SrGa2 in P6/mmm, neutral O interstitial, 24-atom cell | MS2 | N(E) within ~0.4 eV of E_F: 0.403 states/eV per atom
AlTi2C MAX phase in P6_3/mmc | DFT-PBEsol | N(E) within ~0.4 eV of E_F: 0.394 states/eV per atom
Al8Fe4Th in C2/m, neutral vacancy on the Al sublattice (V_Al) (14-fold site), 26-atom cell | DFT (r2SCAN) | N(E) within ~0.4 eV of E_F: 0.555 states/eV per atom | spin polarization around the Fermi energy: -40.47 % | total spin moment per cell: 14.86 μB | largest on-site spin moment: 2.217 μB
MoSiC2 in P3m1, neutral vacancy on the Si sublattice (V_Si) (site 1 of 2), 32-atom cell | DFT-PBEsol | N(E) within ~0.4 eV of E_F: 0.419 states/eV per atom
TiZrHf2N4 in P2/m, Nb incorporated on the Ti sublattice (Nb_Ti), 1 in 4 | DFT-PBE | N(E) within ~0.4 eV of E_F: 0.383 states/eV per atom
WMoReO9 in P3m1 | DFT (LDA) | N(E) within ~0.4 eV of E_F: 0.135 states/eV per atom
Si3Ge in Cc | DFT-PBEsol | N(E) within ~0.4 eV of E_F: 0.146 states/eV per atom | alloy formation energy referenced to the Ia-3 phases of silicon and germanium: 15.44 meV atom⁻¹
Si2GeC in P-4m2 | r²SCAN+rVV10 | N(E) within ~0.4 eV of E_F: 0.128 states/eV per atom
Mo3TaS8 in Pmm2, neutral O in an interstitial position (O_i), 24-atom cell | PBE+D3(BJ) | N(E) within ~0.4 eV of E_F: 0.218 states/eV per atom
manganese aluminium boride MAB phase | DFT-PBEsol | N(E) within ~0.4 eV of E_F: 0.598 states/eV per atom | spin polarization around the Fermi energy: 14.70 % | largest on-site spin moment: 0.362 μB [measured: ordered moment 0.71 μB (for Mn, 1.6 K, neutron powder diffraction)]
NbTiZrN3 in C2 | DFT-PBEsol | N(E) within ~0.4 eV of E_F: 0.408 states/eV per atom
Al2CoRu in I4/mmm, Pt incorporated on the Ru sublattice (Pt_Ru), 25% Pt | DFT-PBE (remark: doubtful) | N(E) within ~0.4 eV of E_F: 0.321 states/eV per atom
Bi2CuAgLi4 in R3m | SCAN | N(E) within ~0.4 eV of E_F: 0.063 states/eV per atom
Cd2SSe in P4/nmm | r²SCAN+rVV10 | N(E) within ~0.4 eV of E_F: 0.115 states/eV per atom
PtSrSi in P2_13 | DFT-PBE | N(E) within ~0.4 eV of E_F: 0.263 states/eV per atom
HfZr7N8 in C2/m, C substituting for N (site 3 of 3), 6.25% C | DFT (LDA) | N(E) within ~0.4 eV of E_F: 0.306 states/eV per atom